Task: estimate the LDA result for MnCo$_2$Pb (Fm$\bar{3}$m) (+1.5% [001] uniaxial strain, lateral dimensions fixed).
Answer: density of states within about 0.2 eV of the Fermi energy 0.386 states/eV per atom, Fermi velocity averaged over the Fermi surface 4.994 10⁵ m/s, near-E$_F$ spin polarization 62.36 % and highest spin magnetic moment among all atomic sites 3.082 Bohr magnetons

Task: estimate the r²SCAN result for Pd$_7$Cu (Fmmm).
Answer: density of states within about 0.2 eV of the Fermi energy 1.744 states/eV per atom, shear modulus (VRH average) 42.83 GPa, Hill-averaged Young's modulus 119.1 GPa, Poisson's ratio (Voigt–Reuss–Hill average) 0.391, longitudinal sound velocity v$_l$ (polycrystalline) 4.553 km s⁻¹ and polycrystalline shear wave velocity 1.927 km s⁻¹

Task: estimate the HSE06 result for NbPt (P4/nmm) (on the lattice of NbCu).
Answer: density of states within about 0.2 eV of the Fermi energy 0.402 states/eV per atom

Task: estimate the r2SCAN+rVV10 result for WOBr$_4$ (I4) (biaxial ε$_∥$ = -2.25%, (001) plane).
Answer: cell volume per atom 25.2 Å^3/atom

Task: estimate the GLLB-SC result for CdTe (P42/mnm) (+3.38% shear strain between [001] and [110]).
Answer: conduction-band effective mass 0.10 m_e
Experiment gives unstrained CdTe (F-43m) an electron mass of 0.096 m_e.

Task: estimate the MACE-MPA-0 (machine-learned potential) result for Pd$_3$InSn$_2$Sb$_6$ (R$\bar{3}$) (remark: without LO-TO splitting).
Answer: highest phonon wavenumber at q = 0 (without LO–TO splitting) 179 cm⁻¹

Q: What does SevenNet-0 (machine-learned potential) give for Nb$_5$CN$_4$ (R$\bar{3}$m)?
A: The elastic stiffness constant C$_{44}$ is 76.66 GPa, the Poisson's ratio (Voigt–Reuss–Hill average) is 0.394, the longitudinal sound velocity v$_l$ (polycrystalline) is 6.554 km s⁻¹, the polycrystalline shear wave velocity is 2.743 km s⁻¹ and the elastic Debye temperature θ$_D$ is 413.5 K.

Q: What does r²SCAN give for CaPdS2O (Cmcm) (on the lattice of SrPdS2O)?
A: The calculated VBM–CBM gap is 0.00 eV.

Q: What does r²SCAN give for Pb7Si2C3 (P3m1)?
A: The reflectivity at 589 nm is 60.45 %, the optical constant n at 589 nm is 2.247, the optical extinction coefficient at a wavelength of 589 nm is 3.490, the optical constant n at 193 nm is 1.298 and the optical extinction coefficient at a wavelength of 193 nm is 1.852.

Task: estimate the r²SCAN result for MnAu4Cd3 (I4/mmm) (on the lattice of MnAu4Zn3).
Answer: calculated VBM–CBM gap 0.00 eV

Q: What does PBEsol give for Cs$_2$PuO$_2$Br$_4$ (C2/m)?
A: The highest spin magnetic moment among all atomic sites is 2.351 Bohr magnetons.

Q: What does PET-OMat-S (machine-learned potential) give for ScZr4Tl5 (P4/mmm)?
A: The compression modulus is 79 GPa.

Q: What does HSE06 give for Y$_2$Ru$_2$O$_7$ (Fd$\bar{3}$m) (remark: doubtful: the run may have ended in a false, metastable or unconverged electronic or spin state)?
A: The calculated VBM–CBM gap is 0.00 eV.

Task: estimate the HSE12s result for SrIn (Cmcm).
Answer: cell volume per atom 35.8 Å^3/atom

Q: What does r2SCAN+D3(BJ) give for LiS (Fm$\bar{3}$m)?
A: The density of states within about 0.2 eV of the Fermi energy is 0.893 states/eV per atom, the Fermi velocity averaged over the Fermi surface is 4.474 10⁵ m/s and the relative total energy (P63/mmc phase taken as zero) is 472.1 meV atom⁻¹.

Q: What does HSE06 give for SrTeSe$_2$ (P4mm) (remark: doubtful: the k-mesh, or the interpolation on it, may be too coarse)?
A: The density of states within about 0.2 eV of the Fermi energy is 0.077 states/eV per atom.

Q: What does optPBE-vdW give for NbWCo$_{10}$ (P312) (external pressure of 4.5 GPa)?
A: The density of states within about 0.4 eV of the Fermi energy is 1.364 states/eV per atom, the near-E$_F$ spin polarization is -30.23 % and the highest spin magnetic moment among all atomic sites is 1.072 Bohr magnetons.

Q: What does PBEsol give for V$_6$RhPd (Pm$\bar{3}$)?
A: The lowest Γ-point phonon frequency excluding acoustic modes (imaginary reported as negative) is 121.9 cm⁻¹.

Q: What does HSE03 give for TiCrN (P4/nmm)?
A: The cell volume per atom is 10.1 Å^3/atom.

Task: estimate the r²SCAN result for Pb$_5$HgSe$_3$Te$_3$ (P3m1).
Answer: cell volume per atom 31.0 Å^3/atom

Q: What does SCAN0 give for MgCd$_2$Zn$_3$S$_6$ (P3m1)?
A: The calculated VBM–CBM gap is 3.47 eV.

Q: What does PBEsol give for TiTaFeCo (F$\bar{4}$3m) (biaxial ε$_∥$ = -1%, (001) plane)?
A: The cell volume per atom is 13.1 Å^3/atom.

Q: What does rVV10 give for TaMnCu$_6$ (P4/mmm)?
A: The magnetization M is 0.47 μB per atom.

Q: What does optB88-vdW give for Mn2C (P63/mmc) (on the lattice of Mn2N)?
A: The density of states within about 0.2 eV of the Fermi energy is 0.538 states/eV per atom.